| Crystal | Symmetry | System | Method | Result | expt. |
|---|---|---|---|---|---|
| Sr2SnO4 | P42/ncm | - | DD-r²SCANH | calculated widest gap near the Fermi level 5.960 eV; calculated gap between filled and empty levels 5.960 eV | Sr2SnO4 (Cmce): optical gap 4.6 eV (roughly, at an unstated temperature, by optical absorption) |
| Al3O12Sc3W | R3, No. 146 | neutral Al vacancy (VAl), 38-atom cell | evGW0@r²SCAN | calculated widest gap near the Fermi level 3.551 eV; calculated gap between filled and empty levels 3.551 eV | - |
| Ga2Al2NP3 | Pm | As substituting for N (next to 2 Al and 2 Ga), 1 in 4 | r²SCAN+D3(BJ) | calculated widest gap near the Fermi level 0.952 eV; calculated gap between filled and empty levels 0.952 eV | - |
| O4VY | I41/amd, No. 141 | Ga substituting for vanadium (Ga_V), 1 in 8 | DSH | calculated widest gap near the Fermi level 2.807 eV; calculated gap between filled and empty levels 1.345 eV; net spin moment of the cell 2 μB; largest spin moment on one atom 0.478 μB | undoped O4VY (I41/amd): band gap 3.7 eV (host lattice of activated phosphor) |
| Ga3InSb4 | Pmm2, No. 25 | As substituting for Sb (AsSb) (next to 4 Ga), 1 in 16 | PBE0 | calculated widest gap near the Fermi level 1.033 eV; calculated gap between filled and empty levels 1.033 eV | undoped Ga0.75In0.25Sb (alloy, F-43m): band gap 0.5 eV (polycrystal, 300 K, electrical and optical) |
| BiSb5Se6Te3 | P1, No. 1 | neutral antisite Sb on the Te sublattice (SbTe) (next to 2 Bi and 4 Sb), 30-atom cell | HSE06+D3(BJ) | calculated widest gap near the Fermi level 0.759 eV; calculated gap between filled and empty levels 0.000 eV | - |
| Cl2INa | R-3m, No. 166 | - | DFT (LDA) | calculated widest gap near the Fermi level 1.081 eV; calculated gap between filled and empty levels 1.081 eV | - |
| AlGaIn2Sb4 | P-4m2, No. 115 | Cd substituting for In (CdIn) (site 2 of 3), 1 in 8 | TM | calculated widest gap near the Fermi level 0.210 eV; calculated gap between filled and empty levels 0.000 eV | - |
| rock-salt GaN | Fm-3m, No. 225 | Sc substituting for Ga (ScGa), 1 in 16 | evGW@r²SCAN | calculated widest gap near the Fermi level 1.734 eV; calculated gap between filled and empty levels 1.734 eV | undoped GaN (hexagonal, P63mc): band gap 3.45 eV |
| Al10As5Ga2Sb6Si | Cm, No. 8 | far pair | DFT-PBEsol | calculated widest gap near the Fermi level 0.204 eV; calculated gap between filled and empty levels 0.000 eV | - |
| Nb3Sb2Te5 | I-43m, No. 217 | W substituting for Nb (WNb), 1 in 12 | DFT-HSE06 | calculated widest gap near the Fermi level 1.147 eV; calculated gap between filled and empty levels 0.000 eV | - |
| AlCuHg2Te4 | Pmn21, No. 31 | Ni substituting for Al (NiAl), 1 in 4 | r²SCAN+rVV10 | calculated widest gap near the Fermi level 0.268 eV; calculated gap between filled and empty levels 0.000 eV | - |
| Mg3Cd3Se5Te | P3m1 | I substituting for Se (site 5 of 5), 1 in 20 | MS0 | calculated widest gap near the Fermi level 0.766 eV; calculated gap between filled and empty levels 0.000 eV | - |
| Be2SSe5Zn4 | P3m1, No. 156 | neutral antisite S on the Se sublattice (SSe) (site 4 of 5), 48-atom cell | optB86b-vdW | calculated widest gap near the Fermi level 1.646 eV; calculated gap between filled and empty levels 1.646 eV | - |
| Sc3In2Al3N8 | P3m1 | neutral In vacancy (site 1 of 2), 48-atom cell | r²SCAN+rVV10 | calculated widest gap near the Fermi level 1.282 eV; calculated gap between filled and empty levels 0.070 eV | - |
| BeCu2SnTe4 | I-4, No. 82 | - | DFT-HSE06 | calculated widest gap near the Fermi level 0.912 eV; calculated gap between filled and empty levels 0.912 eV | - |